Q: What does r²SCAN+rVV10 give for ordered Ta$_{0.5}$Nb$_{0.5}$C (Pmmn, #59) (remark: doubtful)?
A: The near-Fermi-level density of states (DOS, window half-width ≈ 0.2 eV) is 0.316 states/eV per atom.

Task: estimate the PBEsol result for CaCu5-type SrCu5 (P6/mmm) (-2% biaxial strain in the (0001) plane) (remark: doubtful).
Answer: near-Fermi-level density of states (DOS, window half-width ≈ 0.2 eV) 0.486 states/eV per atom and energy difference ΔE with respect to the unstrained lattice 5.027 meV atom⁻¹

Q: What does LDA give for Cr2 Tl1 (I4/mmm, #139) ((001) biaxial strain, ε = -3%)?
A: The near-Fermi-level density of states (DOS, window half-width ≈ 0.2 eV) is 0.966 states/eV per atom and the average band velocity magnitude at E$_{F}$ is 2.853 10⁵ m/s.

Task: estimate the LAK result for Ge2 Pb1 Sn1 (Pmn2$_{1}$, #31) ((001) biaxial strain, ε = -3%).
Answer: near-Fermi-level density of states (DOS, window half-width ≈ 0.2 eV) 0.061 states/eV per atom

Task: estimate the r2SCAN result for Ge2 Hf1 Si2 Ti1 (F222, #22) ((001) biaxial strain, ε = +1.2%).
Answer: near-Fermi-level density of states (DOS, window half-width ≈ 0.2 eV) 0.330 states/eV per atom, energy difference ΔE with respect to the unstrained lattice 3.474 meV atom⁻¹ and avg. in-plane stress (+ = tension) 2.824 GPa

Task: estimate the LDA (VWN) result for Mo1 S1 Te3 V1 (P3m1, #156).
Answer: near-Fermi-level density of states (DOS, window half-width ≈ 0.2 eV) 0.583 states/eV per atom, spin polarisation in the vicinity of the Fermi level -23.88 % and largest local magnetic moment (spin contribution) 0.381 μB

Task: estimate the PBEsol result for Ba1 Mn2 O5 Y1 (P4/mmm, #123) (uniaxial strain ε = -2.4% along [001]) (remark: not the ground state).
Answer: near-Fermi-level density of states (DOS, window half-width ≈ 0.2 eV) 0.299 states/eV per atom, spin polarisation in the vicinity of the Fermi level -3.24 %, largest local magnetic moment (spin contribution) 3.308 μB, energy difference ΔE with respect to the unstrained lattice 1.243 meV atom⁻¹ and axial stress under uniaxial loading (tensile positive) -2.255 GPa
In experiments on unstrained Ba1 Mn2 O5 Y1 (P4/nmm), the ordered moment is 3.91 μB (for Mn, powder neutron diffraction).

Task: estimate the optB86b-vdW result for Bi2 O6 Pb1 Ru1 (Pmm2, #25).
Answer: near-Fermi-level density of states (DOS, window half-width ≈ 0.2 eV) 0.242 states/eV per atom

Task: estimate the PBE result for C2 Cr1 N2 W3 (Fmm2, #42) (+2.4% biaxial strain in (001), no Poisson relaxation).
Answer: near-Fermi-level density of states (DOS, window half-width ≈ 0.2 eV) 0.432 states/eV per atom, energy difference ΔE with respect to the unstrained lattice 32.62 meV atom⁻¹ and avg. in-plane stress (+ = tension) 20.73 GPa

Task: estimate the PBE result for CuHg3 (Fm-3m).
Answer: near-Fermi-level density of states (DOS, window half-width ≈ 0.2 eV) 0.339 states/eV per atom and average band velocity magnitude at E$_{F}$ 10.36 10⁵ m/s

Q: What does SCAN give for hexagonal Ni2In (P63/mmc) (remark: doubtful: the average over energy may be far from the value at the Fermi level itself, and can even change the other way)?
A: The near-Fermi-level density of states (DOS, window half-width ≈ 0.2 eV) is 0.617 states/eV per atom.

Task: estimate the PBEsol result for Ge1 Pd1 Pt1 Si1 (Pm, #6) ((001) biaxial strain, ε = +2%).
Answer: near-Fermi-level density of states (DOS, window half-width ≈ 0.2 eV) 0.239 states/eV per atom, energy difference ΔE with respect to the unstrained lattice 8.399 meV atom⁻¹ and avg. in-plane stress (+ = tension) 4.309 GPa

Q: What does LDA give for PbTiN2 (P-6m2)?
A: The near-Fermi-level density of states (DOS, window half-width ≈ 0.2 eV) is 0.889 states/eV per atom, the average band velocity magnitude at E$_{F}$ is 2.488 10⁵ m/s, the spin polarisation in the vicinity of the Fermi level is 18.11 % and the largest local magnetic moment (spin contribution) is 0.425 μB.

Q: What does PBE give for Co3 Fe1 Ni3 Pt1 (P4mm, #99) ((001) biaxial strain, ε = -1%)?
A: The near-Fermi-level density of states (DOS, window half-width ≈ 0.2 eV) is 1.149 states/eV per atom, the spin polarisation in the vicinity of the Fermi level is -65.83 %, the largest local magnetic moment (spin contribution) is 2.726 μB, the energy difference ΔE with respect to the unstrained lattice is 2.199 meV atom⁻¹ and the avg. in-plane stress (+ = tension) is -2.599 GPa.

Task: estimate the PBE result for C1 Si4 (R3m, #160).
Answer: near-Fermi-level density of states (DOS, window half-width ≈ 0.2 eV) 0.157 states/eV per atom

Q: What does PBE give for TaW3N4 (Amm2)?
A: The near-Fermi-level density of states (DOS, window half-width ≈ 0.2 eV) is 0.475 states/eV per atom.

Q: What does LDA give for Al1 B4 Nb1 (Pmmm, #47) ((100) biaxial strain, ε = +1.2%)?
A: The near-Fermi-level density of states (DOS, window half-width ≈ 0.2 eV) is 0.229 states/eV per atom.

Task: estimate the r2SCAN result for TaCo7 (P4/mmm).
Answer: near-Fermi-level density of states (DOS, window half-width ≈ 0.2 eV) 0.692 states/eV per atom, spin polarisation in the vicinity of the Fermi level -84.94 % and largest local magnetic moment (spin contribution) 2.069 μB

Q: What does LDA give for Ga1 Ge2 In1 Te5 (R3m, #160)?
A: The near-Fermi-level density of states (DOS, window half-width ≈ 0.2 eV) is 0.269 states/eV per atom.

Task: estimate the LDA result for As2 Be2 Cu1 (P$\bar{3}$m1, #164).
Answer: near-Fermi-level density of states (DOS, window half-width ≈ 0.2 eV) 0.276 states/eV per atom, isotropic shear modulus μ (Hill approximation) 38.67 GPa, modulus of elasticity (Hill average) 103.0 GPa, elastic constant C$_{11}$ 151.2 GPa, elastic constant C$_{12}$ 70.13 GPa and elastic constant C$_{13}$ 73.29 GPa

Q: What does PBEsol give for ZrNiAl-type LaPtSn?
A: The near-Fermi-level density of states (DOS, window half-width ≈ 0.2 eV) is 0.294 states/eV per atom.

Q: What does PBEsol give for rutile vanadium dioxide?
A: The near-Fermi-level density of states (DOS, window half-width ≈ 0.2 eV) is 0.507 states/eV per atom and the spin polarisation in the vicinity of the Fermi level is 83.13 %.

Q: What does PBEsol give for YPt2CdP (P4/nmm)?
A: The near-Fermi-level density of states (DOS, window half-width ≈ 0.2 eV) is 0.465 states/eV per atom.

Q: What does r2SCAN give for MgY2NiAg (Cmmm) (remark: doubtful)?
A: The near-Fermi-level density of states (DOS, window half-width ≈ 0.2 eV) is 0.638 states/eV per atom.

Q: What does LDA give for Ir1 O4 Rh1 (Cmmm, #65) (+1.6% strain along [001], no Poisson relaxation)?
A: The near-Fermi-level density of states (DOS, window half-width ≈ 0.2 eV) is 0.517 states/eV per atom.

Q: What does PBE give for Al3 Co1 (P4/mmm, #123)?
A: The near-Fermi-level density of states (DOS, window half-width ≈ 0.2 eV) is 0.454 states/eV per atom, the isotropic shear modulus μ (Hill approximation) is 28.16 GPa, the modulus of elasticity (Hill average) is 77.60 GPa, the elastic constant C$_{11}$ is 210.8 GPa, the elastic constant C$_{12}$ is 70.87 GPa and the elastic constant C$_{13}$ is 63.91 GPa.

Q: What does r2SCAN give for S4 Sn1 V1 (Cmmm, #65) (P = 1.5 GPa)?
A: The near-Fermi-level density of states (DOS, window half-width ≈ 0.2 eV) is 0.264 states/eV per atom, the spin polarisation in the vicinity of the Fermi level is 68.78 % and the largest local magnetic moment (spin contribution) is 1.305 μB.

Q: What does PBEsol give for Ge1 Pb1 Sn2 (Pmm2, #25) (sheared by +3.6% between the [010] and [001] axes)?
A: The near-Fermi-level density of states (DOS, window half-width ≈ 0.2 eV) is 0.149 states/eV per atom, the energy difference ΔE with respect to the unstrained lattice is 3.549 meV atom⁻¹ and the shearing stress is 0.896 GPa.

Q: What does PBEsol give for Cd3 S1 Te2 (P$\bar{3}$m1, #164)?
A: The near-Fermi-level density of states (DOS, window half-width ≈ 0.2 eV) is 0.311 states/eV per atom.

Q: What does revPBE give for rock-salt zirconium monosulfide (Fm$\bar{3}$m, #225)?
A: The near-Fermi-level density of states (DOS, window half-width ≈ 0.2 eV) is 0.707 states/eV per atom and the average band velocity magnitude at E$_{F}$ is 7.843 10⁵ m/s.

Task: estimate the MS2 result for Ge1 Ni2 Pd2 Si3 (Pm, #6).
Answer: near-Fermi-level density of states (DOS, window half-width ≈ 0.2 eV) 0.300 states/eV per atom

Q: What does PBEsol give for palladium diselenide (P6$_{3}$/mmc, #194) (P = 3 GPa)?
A: The near-Fermi-level density of states (DOS, window half-width ≈ 0.2 eV) is 0.560 states/eV per atom and the ΔH relative to the 1T polytype is 267.0 meV atom⁻¹.